Computed values

Calculations on LiBa2AlS4 in P21/m with r2SCAN+D4 yield a m$_{h}$* (harmonic average over directions) of 0.791 m_0.
With PET-OMat-S (machine-learned potential), we obtain for the (100) surface of YOs2Si2 in I4/mmm (8.2 Å film) a surface energy σ of 2.3 J/m^2.
With r²SCAN, we obtain for the (110) face of Cs$_{2}$NaFeCl$_{6}$ double perovskite (14.5 Å thick layer) a conduction band minimum below the vacuum level of 5.5 eV.
With r2SCAN+D4, we obtain for a Zn-for-Ag substitution in K$_{2}$AgSb in Cmcm (1-in-8 replacement) (remark: doubtful) a substitution energy of 0.8 eV.
With HISS, we obtain for a Zr-for-Pt substitution in sudovikovite (PtSe$_{2}$) (1-in-9 replacement) a near-Fermi-level density of states (DOS, window half-width ≈ 0.4 eV) of 0.081 states/eV per atom.
With r²SCAN, we obtain for a Ga-for-Al substitution in Ti$_{7}$Al in Fm$\bar{3}$m (1-in-4 replacement) a near-Fermi-level density of states (DOS, window half-width ≈ 0.4 eV) of 1.378 states/eV per atom.
Calculations on a sheet of ordered GaTe$_{0.25}$S$_{0.75}$ in Cm (2-layer-thick film) with r2SCAN+D3(BJ) (remark: doubtful) yield a valence band maximum below the vacuum level of 5.0 eV.
Calculations on the (0001) face of NbIr$_{3}$ in P6$_{3}$/mmc (8.9 Å thick layer) with r²SCAN yield a near-Fermi-level density of states (DOS, window half-width ≈ 0.2 eV) of 0.696 states/eV per atom.
Calculations on the neutral S self-interstitial in HfSnS$_{4}$ in C2/m (36-atom supercell, referenced to the pure elements) with MACE-MPA-0+D3(BJ) (machine-learned potential) yield an E$_{f}$ of 0.7 eV.
Calculations on a Cd-for-Ag substitution (3-fold site) in Ag$_{2}$VAsO$_{6}$ in P$\bar{1}$ (1-in-8 replacement) with GGA-PBEsol yield a total spin moment per cell of 1 μB and a largest on-site spin moment of 0.232 μB.
Calculations on the (010) face of CsAsH in C2/m (8.5 Å thick layer) with GGA-PBEsol yield a surface energy σ of 0.4 J/m^2.
Calculations on the (110) face of perite (PbBiO$_{2}$Cl) (10.2 Å thick layer) with HSEsol yield a calculated direct band gap of 3.256 eV. In experiments on PbBiO2Cl (Cmcm), the optical gap is 2.45 eV (at an unstated temperature, by diffuse reflectance, on a powder).
Calculations on a Sb-for-Ti substitution in L10 TiAl (1-in-16 replacement) with r2SCAN+SOC yield a near-Fermi-level density of states (DOS, window half-width ≈ 0.4 eV) of 0.732 states/eV per atom.
With HSE, we obtain for the (110) face of AgBi$_{3}$O$_{4}$Br$_{2}$ in Amm2 (5.9 Å thick layer) a calculated energy band gap of 3.1 eV.
With HSE, we obtain for V$_{3}$MnO$_{8}$ in C2 (remark: not the ground state) a near-Fermi-level density of states (DOS, window half-width ≈ 0.4 eV) of 0.005 states/eV per atom and a largest on-site spin moment of 3.997 μB.
Calculations on Ti$_{4}$WC$_{4}$N in R$\bar{3}$m with r²SCAN yield a near-Fermi-level density of states (DOS, window half-width ≈ 0.4 eV) of 0.307 states/eV per atom.
With r²SCAN, we obtain for an I-for-Te substitution (site 2 of 3) in Cd$_{2}$ZnTe$_{3}$ in Cc (1-in-18 replacement) a unit cell dimension a of 7.914 angstrom, a unit-cell edge length b of 13.67 angstrom, a lattice parameter c of 7.835 angstrom, a mean distance between the dopant and its 4 nearest neighbours of 3.034 angstrom and a volumetric strain based on volume per atom of 1.564 %.
With r2SCAN+D3(BJ), we obtain for Sb substituting for Se (site 2 of 2) in ZrSe2 in P63/mmc (1 in 24) a substitution energy of 2.2 eV.
With HISS+SOC, we obtain for the (110) face of BaScCuTe$_{3}$ in P2$_{1}$/m (7.6 Å thick layer) a valence band maximum below the vacuum level of 4.6 eV.
Calculations on Te substituting for I (next to 1 Bi, 4 I, 4 O and 4 Y) in a sheet of YBiO2I2 (1 in 8) with DFT-LDA (remark: doubtful: it includes the strain energy of another functional's geometry) yield a substitution energy of 2.4 eV.
With HSE, we obtain for a neutral La antisite on the Y site in Mg$_{5}$LaY$_{2}$ in I4/mmm (40-atom host supercell) a near-Fermi-level density of states (DOS, window half-width ≈ 0.4 eV) of 0.593 states/eV per atom.
With r²SCAN, we obtain for the (11-20) surface of RbScGeCl6 in P312 (6.7 Å film) a valence band maximum below the vacuum level of 7.3 eV.
Calculations on a Si-for-Sb substitution in NaGeSb in P6$_{3}$mc (1-in-8 replacement) with r²SCAN (remark: doubtful) yield a substitution energy of 0.8 eV.
With DFT-LDA, we obtain for a Zn-for-In substitution in Ti$_{6}$MnIn$_{2}$ in P$\bar{6}$2m (1-in-6 replacement) a near-Fermi-level density of states (DOS, window half-width ≈ 0.4 eV) of 1.262 states/eV per atom.
Calculations on NdY3S6 in P21/m with optPBE-vdW (remark: doubtful: it includes the strain energy of another functional's geometry) yield a formation energy from the elements of -2.3 eV per atom.
Calculations on Fe$_{4}$PdNi$_{7}$ in P$\bar{1}$ with HSE yield a near-Fermi-level density of states (DOS, window half-width ≈ 0.4 eV) of 0.317 states/eV per atom, a spin polarization near the Fermi level of -37.14 % and a largest on-site spin moment of 3.376 μB.
With MACE-MPA-0+D3(BJ) (machine-learned potential), we obtain for a neutral Sn vacancy (site 2 of 2) in K$_{3}$AuSn$_{4}$ in Pmmn (32-atom supercell, referenced to the pure elements) (remark: doubtful: it relaxed to a cell whose proportions differ from the given one's by over 8%) an E$_{f}$ of 1.1 eV.
Calculations on PtPd3Te8 in C2/m with rev-vdW-DF2 yield a formation energy from the elements of -0.3 eV per atom.
Calculations on Mo$_{3}$N$_{2}$ in R$\bar{3}$m with SevenNet-0 (machine-learned potential) (remark: without LO-TO splitting) yield a highest optical phonon frequency at Γ of 582 1/cm.
Calculations on In$_{2}$GaSb$_{3}$ in Imm2 with GGA-PBEsol yield a bulk elastic modulus of 45 GPa.
Calculations on a neutral Y vacancy (site 2 of 2) in Y$_{2}$ScInN$_{4}$ in Pmm2 (32-atom host supercell) with DD-RSH-CAM yield a calculated largest eigenvalue gap in the neighborhood of the Fermi level of 1.539 eV and a calculated HOMO-LUMO energy gap ΔE$_{HL}$ of 0.000 eV.
With HSEsol, we obtain for Ni$_{3}$Pt$_{5}$Pd$_{6}$Al$_{2}$ in C2 (remark: doubtful) a magnetic moment per atom of 0.3 μB/atom.